Q: What does r2SCAN meta-GGA give for MgPb4S5 in R-3m (remark: without LO-TO splitting)?
A: The highest zone-center phonon is 285 cm-1.

Task: estimate the rigid-ion Morse (force field) result for Ba2GeO4 in I4/mmm (+1% uniaxial strain along [001]) (remark: without LO-TO splitting).
Answer: highest zone-center phonon 674 cm-1

Q: What does r2SCAN meta-GGA give for ZrLa2CaO6 in R3 (remark: without LO-TO splitting)?
A: The highest zone-center phonon is 651 cm-1.

Q: What does PET-OMat-S (machine-learned potential) give for PdNb5 in Cmmm (-2% biaxial strain in the (010) plane) (remark: without LO-TO splitting)?
A: The highest zone-center phonon is 238 cm-1.

Task: estimate the r2SCAN+D3(BJ) result for ThK2Br6 in P-31m (+2% uniaxial strain along [11-20], other dimensions held) (remark: without LO-TO splitting).
Answer: highest zone-center phonon 177 cm-1

Q: What does HSE06 hybrid DFT give for PdSrH4 in Immm (+3% shear strain between [001] and [100]) (remark: without LO-TO splitting)?
A: The highest zone-center phonon is 1968 cm-1.

Q: What does r2SCAN meta-GGA give for Zn3Cd3SeTe5 in P3m1 (+1% uniaxial strain along [0001]) (remark: without LO-TO splitting)?
A: The highest zone-center phonon is 215 cm-1.

Task: estimate the r2SCAN meta-GGA result for ordered Ge0.75Sn0.25O2 in Cmmm (remark: without LO-TO splitting).
Answer: highest zone-center phonon 838 cm-1

Task: estimate the DFT (PBEsol) result for ordered GeSe0.8Te0.2 in Immm (remark: without LO-TO splitting).
Answer: highest zone-center phonon 176 cm-1

Q: What does PET-OMAD-S (machine-learned potential) give for CdZnSc4O8 in F-43m (remark: without LO-TO splitting)?
A: The highest zone-center phonon is 636 cm-1.

Task: estimate the r2SCAN meta-GGA result for Mg2HgZnS4 in P3m1 (remark: without LO-TO splitting).
Answer: highest zone-center phonon 385 cm-1

Q: What does DFT-LDA give for ordered Mg1.75Zn0.25Ge in P-43m (remark: without LO-TO splitting)?
A: The highest zone-center phonon is 341 cm-1.

Q: What does HISS give for ordered In0.5Al0.5Sb in Pmmn (remark: doubtful: it relaxed to a cell whose proportions differ from the given one's by over 8%; without LO-TO splitting)?
A: The highest zone-center phonon is 227 cm-1.

Task: estimate the PET-OMat-S (machine-learned potential) result for AlGa3PSb3 in Cm (remark: without LO-TO splitting).
Answer: highest zone-center phonon 373 cm-1

Task: estimate the r2SCAN meta-GGA result for TaLuN2 in P6_3/mmc (remark: without LO-TO splitting).
Answer: highest zone-center phonon 678 cm-1

Task: estimate the DFT (PBEsol) result for pyrite-type SiN2 (+0.5% uniaxial strain along [110]) (remark: without LO-TO splitting).
Answer: highest zone-center phonon 1021 cm-1

Q: What does PET-MAD-S 1.6 (machine-learned potential) give for TiZrSi in P-62m (remark: without LO-TO splitting)?
A: The highest zone-center phonon is 414 cm-1.

Task: estimate the MACE-MPA-0 (machine-learned potential) result for Cu3Au-type InNi3 (-1.2% uniaxial strain along [001]) (remark: without LO-TO splitting).
Answer: highest zone-center phonon 234 cm-1

Q: What does PET-OMat-S (machine-learned potential) give for Sn4As7N in R3 (remark: without LO-TO splitting)?
A: The highest zone-center phonon is 492 cm-1.

Q: What does GFN1-xTB (tight binding) give for SiC in Imm2 (at 4 GPa) (remark: without LO-TO splitting)?
A: The highest zone-center phonon is 856 cm-1.
In experiments on SiC (3-layer polytype, F-43m) at ambient pressure, the highest zone-centre phonon is 795 cm⁻¹ (Raman).

Task: estimate the r2SCAN meta-GGA result for dhcp Pd (+1.6% uniaxial strain along [11-20]) (remark: without LO-TO splitting).
Answer: highest zone-center phonon 220 cm-1

Task: estimate the PET-OMat-S (machine-learned potential) result for CoCd4 in I4/m (+1.5% biaxial strain in the (001) plane) (remark: without LO-TO splitting).
Answer: highest zone-center phonon 190 cm-1

Q: What does DFT (PBEsol) give for IrTa3 in Pm-3n (on the lattice of Mo3Ir) (remark: without LO-TO splitting)?
A: The highest zone-center phonon is 301 cm-1.

Task: estimate the r2SCAN meta-GGA result for W2Pd2TiHf in Imm2 (remark: without LO-TO splitting).
Answer: highest zone-center phonon 292 cm-1

Q: What does DFT (PBEsol) give for ZrZnInAl in Pmmm (remark: without LO-TO splitting)?
A: The highest zone-center phonon is 302 cm-1.

Q: What does optB88-vdW give for IBr in Cmcm (on the lattice of ICl) (remark: doubtful: it relaxed to a cell whose proportions differ from the given one's by over 8%; without LO-TO splitting)?
A: The highest zone-center phonon is 187 cm-1.

Q: What does DFT (PBEsol) give for PbZnAuCuSe4 in I-4 (remark: without LO-TO splitting)?
A: The highest zone-center phonon is 208 cm-1.

Q: What does r2SCAN meta-GGA give for Sn7SSe5Te in R3m (remark: without LO-TO splitting)?
A: The highest zone-center phonon is 207 cm-1.

Task: estimate the PET-OMAD-S (machine-learned potential) result for Fe3YLa2Si6 in C2/m (+2.25% shear strain between [100] and [010]) (remark: without LO-TO splitting).
Answer: highest zone-center phonon 397 cm-1

Task: estimate the DFT (PBEsol) result for orthorhombic TaLaO4 (+3% biaxial strain in the (100) plane, other dimensions held) (remark: without LO-TO splitting).
Answer: highest zone-center phonon 806 cm-1
In the lab, unstrained TaLaO4 (P21/c) shows a highest zone-centre phonon of 832 cm⁻¹ (polycrystal, 97.5% dense, infrared reflectivity fit).

Task: estimate the PET-OMat-S (machine-learned potential) result for AgZrTi in I4mm (remark: without LO-TO splitting).
Answer: highest zone-center phonon 247 cm-1

Q: What does r2SCAN meta-GGA give for Zn3CaSe3Te in R3m (remark: without LO-TO splitting)?
A: The highest zone-center phonon is 261 cm-1.